First-principles data

formula & symmetry & system & lab value & functional & remark & result \\
\hline
Pd3Sb & I4/mmm & - & - & r²SCAN & - & net magnetization 0.00 μ_B/atom \\
AsCs2NaO4 & P21/m, monoclinic & - & - & r²SCAN & - & ρ_calc 4.60 g cm⁻³; energy above the convex hull of competing phases -24 meV atom⁻¹; atomization energy per atom 3.97 eV/atom \\
Bi2BrO4Sc & P4/mmm, tetragonal & - & - & r²SCAN & - & mean atomic volume 16.5 A^3/atom \\
O6SbScSr2 & P21/c, monoclinic & - & - & HSE06 & - & calculated band-gap energy 5.71 eV \\
CsHO & Cmc21, orthorhombic & - & - & G0W0 with spin-orbit coupling & - & calculated band-gap energy 6.73 eV \\
CrCsF7 & R3, rhombohedral & - & - & r²SCAN+rVV10 & - & net magnetization 0.00 μ_B/atom \\
ArCl2 & Ibam, orthorhombic & - & - & HSE06 & - & calculated E_g^dir 3.75 eV \\
AlHf3N & Cmcm, orthorhombic & - & - & r²SCAN+rVV10, from the Fermi surface & - & average plasma frequency 3.96 eV \\
AgCuPt2 & P-3m1, trigonal & - & - & GGA-PBEsol & - & ρ_el-ph (T = 300 K, lowest-resistivity direction) 3.80 μΩ·cm; resistivity anisotropy ρ_max/ρ_min 1.65; electron-phonon resistivity at 77 K in the Ziman approximation 0.76 μΩ·cm; phonon-limited temperature coefficient of resistivity α (300 K) 0.35 % per K; electron momentum relaxation time at 300 K (Drude model) 24.6 fs; DFT-PBEsol intraband plasma frequency 6.74 eV \\
BeCa2Pd3 & R-3m, rhombohedral & - & - & r²SCAN & - & formation enthalpy -0.63 eV/atom \\
Li2InGa & F-43m & - & - & r²SCAN & - & formation enthalpy -0.34 eV/atom \\
BiCrS3 & R3c, rhombohedral & - & - & r²SCAN+rVV10 & - & electron density-of-states effective mass 1.69 m_e; m*_e along the lightest axis 0.84 m_e; maximum directional electron effective mass 0.90 m_e; interband spacing to the next-higher band at the electron band edge 0.44 eV; hole DOS mass 1.41 m_e; minimum eigenvalue of the hole effective-mass tensor 0.71 m_e \\
ClLiO4 & Pnma, orthorhombic & - & volume 12.05 Å³/atom (diffraction) & r²SCAN & - & mean atomic volume 11.8 A^3/atom \\
In8La2Rh & P4/mmm, tetragonal & - & - & anisotropic Eliashberg theory in PBEsol & - & anisotropic Eliashberg T_c 0.0 K \\
fergusonite LaNbO4 & - & - & highest zone-centre phonon 803 cm⁻¹ (at room temperature, by Raman spectroscopy, on a polycrystal) & r²SCAN & without LO-TO splitting & highest Γ-point phonon frequency 803 1/cm \\
AuCu3-type Sn3Yb & - & - & - & r²SCAN & - & net magnetization 0.00 μ_B/atom \\
FP3Rb2Th2 & R-3m, rhombohedral & - & - & r²SCAN & - & static dielectric constant ε_0 18.2 \\
F2LiRb & I-42d, tetragonal & - & - & r²SCAN & without LO-TO splitting & highest Γ-point phonon frequency 496 1/cm \\
CsRhAs & P4/nmm & - & - & r²SCAN+rVV10 & - & exfoliation energy per unit area 17.7 meV/Å^2 \\
C2Cl2N2S2Ti & P2/c, monoclinic & - & - & r²SCAN, of the electrons alone & - & linear birefringence 0.792; refractive index 2.066 \\
CaP2Pa & Fd-3m, cubic & - & - & r²SCAN & - & ρ_calc 5.85 g cm⁻³; energy above the convex hull of competing phases 34 meV atom⁻¹; atomization energy per atom 5.25 eV/atom; total DOS at the Fermi energy 0.69 per eV per atom \\
LaZnPO & R-3m & temperature: 300 & - & Boltzmann equation in PET-MAD (on a structure that the potential relaxed and DFT didn't) & - & cutoff MFP giving half of the total lattice thermal conductivity at 300 K by the BTE with a machine-learned force field 57.7 nm \\
HgCd(SCN)4 & I-4 & - & density 3.3 g/cm³ (single crystal, measured density) & r²SCAN & - & ρ_calc 3.16 g cm⁻³; energy above the convex hull of competing phases 306 meV atom⁻¹; atomization energy per atom 4.35 eV/atom \\
Ca4P6Rh6Tl & Im-3m, cubic & - & - & r²SCAN & - & formation enthalpy -0.99 eV/atom \\
As2Mn2Zn & P2/m, monoclinic & - & - & r²SCAN & - & net magnetization 0.00 μ_B/atom \\
1T-CNb2S2 & P-3m1, trigonal & - & - & r²SCAN & - & ρ_calc 5.23 g cm⁻³; energy above the convex hull of competing phases 35 meV atom⁻¹; atomization energy per atom 6.31 eV/atom; total DOS at the Fermi energy 0.30 per eV per atom \\
orthorhombic PdSi & - & - & resistivity 20 μΩ cm & r²SCAN & - & resistivity ρ at 300 K 15.0 μΩ·cm \\
LiTlO2 & I41/amd & - & - & HSE06 & - & calculated E_g^dir 2.46 eV \\
Cu2O2Sr & I41/amd, tetragonal & - & band gap 3.3 eV (tetragonal, direct) & HSE06 & - & calculated band-gap energy 3.23 eV \\
AlBr4Li & Cmcm, orthorhombic & - & - & r²SCAN & - & static dielectric constant ε_0 8.1 \\
Ba2BiTl & Amm2, orthorhombic & - & - & r²SCAN & - & ρ_calc 6.85 g cm⁻³; energy above the convex hull of competing phases 95 meV atom⁻¹; atomization energy per atom 2.94 eV/atom; total DOS at the Fermi energy 0.46 per eV per atom \\
La2Pd2Pb & P4/mbm & - & - & anisotropic Eliashberg theory in r²SCAN & - & r2SCAN superconducting critical temperature from the anisotropic Eliashberg equations 0.4 K \\